DFT results

Within SevenNet-l3i5 (machine-learned potential), NbMo3O8 [C222] (remark: without LO-TO splitting) is found to have a highest zone-center phonon frequency of 670 cm-1.
Within DFT-PBE, CsCl-type ruthenium aluminide (remark: without LO-TO splitting) is found to have a highest zone-center phonon frequency of 308 cm-1.
Within DFT (LDA), wurtzite indium phosphide [P6<sub>3</sub>mc] (remark: without LO-TO splitting) is found to have a highest zone-center phonon frequency of 336 cm-1. When InP (zincblende, F-43m) is measured, the highest zone-centre phonon is 308.2 cm⁻¹ (4.2 K, quoted from earlier work).
CdZn<sub>3</sub>Se<sub>4</sub> (cadmium zinc selenide) [P-43m] was studied in DFT-PBEsol (remark: without LO-TO splitting), where its highest zone-center phonon frequency equals 210 cm-1.
Within MACE-MPA-0 (machine-learned potential), CoCu intermetallic [P-3m1] (remark: without LO-TO splitting) is found to have a highest zone-center phonon frequency of 247 cm-1.
Al<sub>3</sub>As<sub>2</sub>Sb [I-4m2] (biaxially strained by -2% in the (001) plane) was studied in DFT-PBE (remark: without LO-TO splitting), where its highest zone-center phonon frequency equals 370 cm-1.
Within PET-OMat-S (machine-learned potential), GeIn<sub>2</sub>S<sub>2</sub>Te<sub>2</sub> [I-4m2] (remark: without LO-TO splitting) is found to have a highest zone-center phonon frequency of 224 cm-1.
CsNbF6 [R-3] (-1.5% uniaxial strain along [0001], other dimensions held) was studied in DFT-PBEsol (remark: without LO-TO splitting), where its highest zone-center phonon frequency equals 657 cm-1.
WSiC<sub>2</sub> [P3m1] was studied in DFT-PBEsol (remark: without LO-TO splitting), where its highest zone-center phonon frequency equals 828 cm-1.
Mn<sub>2</sub>SSe [R-3m] was studied in DFT-PBEsol (remark: without LO-TO splitting), where its highest zone-center phonon frequency equals 255 cm-1.
GeSi<sub>7</sub> [Pm] was studied in DFT-r2SCAN (remark: without LO-TO splitting), where its highest zone-center phonon frequency equals 507 cm-1.
Co7Pd3 [P3m1] was studied in MEAM (force field) (remark: without LO-TO splitting), where its highest zone-center phonon frequency equals 323 cm-1.